Computed values

ordered Sn$_{0.3}$Si$_{0.7}$ (R3m), +0.75% biaxial strain in the (0001) plane / PBEsol / cell parameter a 4.107 Å / c 49.95 Å / crystallographic density D$_{x}$ 3.773 g cm⁻³ / average distance from each atom to its closest neighbor 2.463 Å / minimum first-shell coordination distance d$_{min}$ of Sn 2.549 Å / maximum first-shell Sn–neighbour separation r$_{max}$ 2.601 Å
NaMo6Se8 (R-3), at 2 GPa / r2SCAN+rVV10 / cell volume per atom 20 Å3/atom [lab value: NaMo6Se8 (R-3) at ambient pressure: volume = 20.66 Å³/atom (300 K, diffraction)]
Sb2WO6 (Aea2), -2% biaxial strain in the (010) plane / r2SCAN (remark: doubtful) / electron effective mass 0.91 m₀
InGaAlAs$_{3}$ (Imm2), -0.5% uniaxial strain along [010] / HSE06@PBE / calculated E$_{gap}$ 0.9 eV
NiPtSe2 (P-3m1) / TPSS / D(E) averaged from about 0.2 eV below to about 0.2 eV above E$_{F}$ 0.661 states/eV per atom / average band velocity magnitude at E$_{F}$ 4.062 10⁵ m/s
TiSiO$_{4}$ (I4$_{1}$md) / PBEsol / calculated minimum direct energy gap 1.530 eV
AlVO$_{2}$Se$_{2}$ (P-6m2) / PBE+D3(BJ) / crystallographic density D$_{x}$ 5.086 g cm⁻³ / average distance from each atom to its closest neighbor 2.364 Å / cell parameter a 2.767 Å / c 13.19 Å / average distance from the Al site to its 12 nearest neighbors 2.912 Å
PbSnTe$_{2}$ (R-3m) / SCAN / cell volume per atom 33 Å3/atom
TiNbN$_{2}$ (P4/mmm) / PET-OMAD-S (machine-learned potential) / cell volume per atom 10 Å3/atom
Hf2SnSiO8 (I-4m2) / PBE / calculated E$_{gap}$ 3.7 eV
PtCoNi2Si4 (Pm) / PBE / D(E) averaged from about 0.2 eV below to about 0.2 eV above E$_{F}$ 0.275 states/eV per atom
InScAl2N4 (Pmm2) / PBE / cell parameter a 3.460 Å / unit-cell parameter b 4.527 Å / c 6.196 Å / crystallographic density D$_{x}$ 4.615 g cm⁻³ / average distance from each atom to its closest neighbor 1.977 Å
CrTi$_{2}$HfN$_{4}$ (Pmmm) / MACE-MPA-0 (machine-learned potential) / enthalpy of formation -1.4 eV per atom
HgZn$_{2}$Se$_{3}$ (Immm) / PBE / D(E) averaged from about 0.2 eV below to about 0.2 eV above E$_{F}$ 0.375 states/eV per atom
Sr$_{2}$TiNbO$_{6}$ (P4/mmm) / PBEsol / cell volume per atom 12 Å3/atom
TiO$_{2}$ (P3$_{2}$21), -0.8% biaxial strain in the (0001) plane / PBEsol / ε$_{⊥}$ (normal to the (0001) plane) 1.052 %
NaCuS (P4/nmm) / PBEsol / hole conductivity effective mass (directional harmonic mean) 0.277 m₀
Sc$_{4}$AlGaN$_{6}$ (C2/m), +2.4% biaxial strain in the (001) plane / PET-OMat-S (machine-learned potential) / cell volume per atom 11 Å3/atom
RuV3O8 (Cmmm), -0.5% uniaxial strain along [001] / PBEsol / total magnetic moment per atom 0.1 μB per atom
Y$_{3}$ScCu$_{4}$ (Im-3m), +1.5% biaxial strain in the (001) plane / PET-MAD-S 1.6 (machine-learned potential) / strain energy E$_{s}$ 3.773 meV atom⁻¹ / mean in-plane stress σ$_{∥}$ (positive = tensile) 1.978 GPa
TaNbO$_{5}$ (P2/m) / r2SCAN / cell volume per atom 14 Å3/atom
KEuPd$_{5}$Cu$_{5}$ (Cmm2) / PBEsol / cell parameter a 5.414 Å / unit-cell parameter b 9.054 Å / c 8.093 Å / crystallographic density D$_{x}$ 8.714 g cm⁻³ / average distance from each atom to its closest neighbor 2.593 Å
Ag$_{2}$NiSn (Fm-3m) / PET-OMat-S (machine-learned potential) / stiffness matrix element C11 79.36 GPa / stiffness matrix element C12 100.9 GPa / stiffness matrix element C44 44.67 GPa
Ba2BiSbO6 (Fm-3m), +1% uniaxial strain along [111] / SevenNet-0 (machine-learned potential) / strain energy E$_{s}$ 0.598 meV atom⁻¹ / σ (uniaxial, tension positive) 1.168 GPa
Pb$_{2}$CGe (R3m) / WC / B$_{0}$ 53 GPa
MgFe$_{5}$O$_{8}$ (Imm2) / PBE+U / cell volume per atom 11 Å3/atom
ordered Ta$_{0.5}$Nb$_{0.5}$C (P-6m2) / PET-OMAD-S (machine-learned potential) (remark: without LO-TO splitting) / top zone-centre optical mode 656 cm-1
Sn$_{2}$OH$_{2}$ (C2/m), +1.5% biaxial strain in the (010) plane, other dimensions held / rev-vdW-DF2 / hole conductivity effective mass (directional harmonic mean) 0.318 m₀ / strain energy E$_{s}$ 0.763 meV atom⁻¹ / mean in-plane stress σ$_{∥}$ (positive = tensile) 0.740 GPa
GeSb$_{2}$Se$_{2}$Te$_{2}$, isolated sheet, +1.5% uniaxial strain along a shortest lattice vector / rVV10 (remark: without LO-TO splitting) / top zone-centre optical mode 181 cm-1
In$_{2}$AlPAs$_{2}$ (Imm2) / PBE / G$_{VRH}$ 30.96 GPa / E$_{Hill}$ 78.88 GPa / hole conductivity effective mass (directional harmonic mean) 0.076 m₀
Sn$_{3}$CdO$_{4}$ (C2/m) / rev-vdW-DF2 / average distance from the Cd site to its 2 nearest neighbors 2.286 Å
AlBN$_{2}$ (R3m), +2% biaxial strain in the (0001) plane / PBEsol / cell parameter a 2.904 Å / c 13.93 Å / crystallographic density D$_{x}$ 3.223 g cm⁻³ / average distance from each atom to its closest neighbor 1.654 Å / minimum first-shell coordination distance d$_{min}$ of B 1.517 Å / maximum first-shell B–neighbour separation r$_{max}$ 1.517 Å